Q: What does rev-vdW-DF2 give for Zr2Se3Te (P-6m2)?
A: The V/N is 26.3 Å3/atom.

In experiments on unstrained Cu2CdGeS4 (Pmn21), the volume is 19.85 Å³/atom (diffraction).
Q: What does HSE give for wurtzite-stannite copper cadmium germanium sulfide (Pmn2₁, no. 31) ((010) in-plane biaxial strain of -0.5%)?
A: The V/N is 20.0 Å3/atom.

Q: What does r²SCAN give for BaPd₃Ni₂ (P6/mmm, no. 191)?
A: The V/N is 17.6 Å3/atom.

Q: What does GGA-PBEsol give for MnRhCoGe (F4̄3m, no. 216)?
A: The V/N is 12.5 Å3/atom.

Task: estimate the GGA-PBEsol result for Li2ThBi2 (P-3m1) (at 2 GPa).
Answer: V/N 26.3 Å3/atom

Task: estimate the r2SCAN+D3(BJ) result for Sn2PtS3Se3 (P3m1) (-1% uniaxial strain along [1-100]).
Answer: V/N 22.9 Å3/atom

Q: What does HSE give for IrPt (I4₁/amd, no. 141)?
A: The V/N is 14.5 Å3/atom.

Task: estimate the GFN1-xTB (tight binding) result for InGa₆N₇ (R3m, no. 160) (-1.5% strain applied along the [11̄00] axis).
Answer: V/N 13.3 Å3/atom

Q: What does r²SCAN give for hexagonal niobium diboride ((101̄0) in-plane biaxial strain of +2.4%)?
A: The V/N is 9.6 Å3/atom.

When Ga (Cmcm) is measured, the volume is 18.63 Å³/atom (220 K, diffraction).
Q: What does r2SCAN-L give for Ga (Pa-3)?
A: The V/N is 19.0 Å3/atom.

Q: What does r2SCAN+SOC give for Y5ScRh3Pd3 (Imm2)?
A: The V/N is 20.1 Å3/atom.

Experiment gives unstrained TiRh (P4/mmm) a volume of 14.95 Å³/atom (diffraction).
Q: What does r2SCAN+rVV10 give for TiRh (P4/mmm) (+2% biaxial strain in the (001) plane)?
A: The V/N is 14.8 Å3/atom.

Experiment gives CO2 (Pa-3) a volume of 14.82 Å³/atom (150 K, diffraction).
Task: estimate the rVV10 result for CO₂ (carbon dioxide) (Pbcn, no. 60).
Answer: V/N 14.2 Å3/atom

Task: estimate the GGA-PBEsol result for Sc₃As₂Se (P3̄m1, no. 164).
Answer: V/N 19.8 Å3/atom

Q: What does rev-vdW-DF2 give for Ga4SeS3 (C2/m) (C2/m order with 44% unlike pairs)?
A: The V/N is 22.7 Å3/atom.

As measured, unstrained H4MnAs3NS6 (R3) has a volume of 17.63 Å³/atom (93 K, diffraction).
Task: estimate the r2SCAN+rVV10 result for H₄MnAs₃NS₆ (R3, no. 146) ((0001) in-plane biaxial strain of +0.75%).
Answer: V/N 17.8 Å3/atom

Task: estimate the r2SCAN+rVV10 result for CuSn3O4 (P4mm) (-2% biaxial strain in the (001) plane).
Answer: V/N 15.8 Å3/atom

Q: What does r²SCAN give for BaPd₂Te₄ (P2₁/m, no. 11)?
A: The V/N is 31.8 Å3/atom.

Task: estimate the BEEF-vdW result for Sc2Pt9Ga (P4/mmm).
Answer: V/N 16.1 Å3/atom

Q: What does SevenNet-l3i5 (machine-learned potential) give for KTlZn₂Bi₂ (P3̄m1, no. 164)?
A: The V/N is 31.8 Å3/atom.

Task: estimate the r²SCAN result for BaCu₂InSe₃S (Cm, no. 8) (-3% strain applied along the [010] axis).
Answer: V/N 24.5 Å3/atom

Q: What does HSE give for NaO₂Cl (Cmcm, no. 63)?
A: The V/N is 16.3 Å3/atom.

Task: estimate the r²SCAN result for Cu₂MgSnSTe₃ (Cm, no. 8).
Answer: V/N 27.3 Å3/atom

Task: estimate the MS1 result for Sc6O (P-31m) (-2.4% biaxial strain in the (0001) plane).
Answer: V/N 20.6 Å3/atom